Compound & Symmetry & experiment & Functional & Result \\
\hline
Sc4N & C2/c & - & r²SCAN & plasma frequency 1.29 eV; rms Fermi velocity 1.23 ×10⁵ m/s; resistivity times mean free path 39.9 ×10⁻¹⁶ Ω m²; lowest plasma frequency 1.14 eV; highest plasma frequency 1.54 eV; resistivity times mean free path along best axis 29.3 ×10⁻¹⁶ Ω m² \\
BaAu2Zn5 & Immm & - & r²SCAN & interband ε2 (3 eV) 6.2; interband ε2 (5 eV) 5.2 \\
CsTl2PuI6 & P1 & - & r2SCAN+rVV10 & magnetic moment 0.00 μB/atom \\
Fr3Mn2O8 & R-3m & - & r2SCAN+U & mean Bader charge (Fr) 0.93 e; mean Bader charge (Mn) 2.03 e; mean Bader charge (O) -0.86 e \\
ZrSb & P213 & - & r²SCAN & shear modulus 60.2 GPa; Young's modulus 153 GPa; Poisson ratio 0.27; density 7.75 g/cm³; hydrostatic bulk modulus 110 GPa; universal anisotropy index 0.23 \\
RbKRhF6 & P3m1 & - & r²SCAN & quadrupole coupling size (K) 0.198 MHz; highest NQR line (K) 0.099 MHz; field gradient Vzz (Rh) 22.5 ×10²¹ V/m²; field gradient's asymmetry (Rh) 0.00 \\
CoSeO4·5H2O & P-1 & - & r2SCAN+U+rVV10 & field gradient Vzz (Se) 1.34 ×10²¹ V/m²; field gradient's asymmetry (Se) 0.41 \\
Ca3Au4Al2 & C2/m & - & r²SCAN & elastic constant (C46) -6.7 GPa \\
Rb3PaGe2O8 & P-3m1 & - & HSE06 & calculated band gap 4.51 eV \\
YCo2Rh2B4 & P4_2mc & - & r²SCAN & calculated band gap 0.00 eV \\
YPt2Cu3 & P6/mmm & - & r²SCAN & mean Bader basin volume (Y) 14.9 Å³; mean Bader basin volume (Pt) 19.9 Å³; mean Bader basin volume (Cu) 13.6 Å³ \\
LaInF6 & Fm-3m & - & r²SCAN & shear modulus 26.0 GPa; Young's modulus 70.0 GPa; Poisson ratio 0.35; density 3.57 g/cm³; hydrostatic bulk modulus 75.6 GPa; universal anisotropy index 11 \\
Pd4AuTe8 & R-3m & - & r2SCAN+rVV10 & states at the Fermi level 0.48 per eV per atom \\
La4C2N5 & C2/m & - & r²SCAN & shear modulus 71.6 GPa; Young's modulus 184 GPa; Poisson ratio 0.29; density 6.75 g/cm³; hydrostatic bulk modulus 143 GPa; universal anisotropy index 0.23 \\
Ti2S & Pnma & Ti2S (Pnnm): volume = 14.72 Å³/atom (diffraction) & r²SCAN & volume 14.3 Å³/atom \\
NiPdSb6 & C2/m & - & r2SCAN+rVV10 & states at the Fermi level 0.58 per eV per atom \\
LiMgSeI & R3m & - & HSE06 & calculated least direct gap 4.03 eV; calculated band gap with spin-orbit coupling 3.83 eV; calculated least direct gap with spin-orbit coupling 3.83 eV \\
ErCuP2 & Pnma & - & r²SCAN & unscreened plasma energy of free electrons 2.81 eV; least unscreened plasma energy over polarisations 1.06 eV; lowest plasmon 18.10 eV; sunlight absorbed by an opaque piece 55 %; daylight through a 10 nm film 27 %; width of hyperbolic range 0.30 eV \\
LaCuP & P-6m2 & - & r²SCAN & electrons per atom (filled shells, La 5d) 2.3; band centre from the Fermi level (filled shells, La 5d) -2.68 eV; electrons per atom (filled shells, La 4f) 0.2; band centre from the Fermi level (filled shells, La 4f) -2.43 eV; electrons per atom (filled shells, Cu 3d) 9.7; band centre from the Fermi level (filled shells, Cu 3d) -3.76 eV \\
Ba2Mg16Ag & R3m & - & r²SCAN & electrons per atom (filled shells, Ba 5p) 6.0; band centre from the Fermi level (filled shells, Ba 5p) -13.77 eV; electrons per atom (filled shells, Ag 4d) 9.9; band centre from the Fermi level (filled shells, Ag 4d) -4.74 eV \\
Mn3Sb5O9I3 & P-1 & - & HSE06 & calculated least direct gap 3.27 eV; calculated band gap with spin-orbit coupling 3.13 eV \\
La2Ag6Ga3 & P-62m & - & r²SCAN & width of hyperbolic range 0.00 eV; mean interband ε2 from 800 to 2500 nm 47 \\
Cu3Ta8S24 & Pm & - & r²SCAN & states at the Fermi level 0.14 per eV per atom \\
RaLa2CoS5 & I4/mcm & - & r²SCAN & electrons per atom (filled shells, La 5d) 1.8; electrons per atom (filled shells, La 4f) 0.2; band centre from the valence band top (filled shells, La 4f) -1.63 eV; electrons per atom (filled shells, Co 3d) 7.4; band centre from the valence band top (filled shells, Co 3d) -2.36 eV; electrons per atom (filled shells, S 3p) 4.9 \\